Crystal & Space group & System & expt. & Method & Remark & Volume [Å³ per atom] \\
\hline
tetragonal CuRu2W & P4/mmm, No. 123 & - & - & mBEEF & - & 13.5 \\
orthorhombic Ga4InN5 & Imm2, No. 44 & - & - & PBEsol & - & 12.1 \\
tetragonal AgBaGaMg2 & I4mm, No. 107 & - & - & PBEsol & doubtful: it relaxed to a cell whose proportions differ from the given one's by over 8% & 25.4 \\
Pt5Tl & Cmmm & - & - & r2SCAN & - & 16.3 \\
Sn7STe6 & R-3m & - & - & PET-OMAD-S (machine-learned potential) & - & 29.8 \\
monoclinic AlGaIn2Te4 & C2, No. 5 & - & - & LDA & - & 29.8 \\
trigonal C2SiTi & P3m1, No. 156 & under uniaxial strain of -2% in the [0001] direction & - & OFR2 & - & 11.6 \\
CuHg2AlS4 & I-42m & - & - & PBEsol & - & 21.4 \\
B1 zinc(II) oxide & - & under uniaxial strain of -0.5% in the [001] direction & unstrained ZnO (P63mc): volume = 11.90 Å³/atom (293 K, diffraction) & r2SCAN & - & 9.7 \\
cubic MoO4Sn & P213, No. 198 & - & - & r2SCAN & - & 16.4 \\
orthorhombic CaGeMg & Pnma, No. 62 & - & - & r2SCAN & - & 23.1 \\
NbGa3 & I4/mmm & - & volume = 15.69 Å³/atom (diffraction) & r2SCAN+SOC & - & 15.7 \\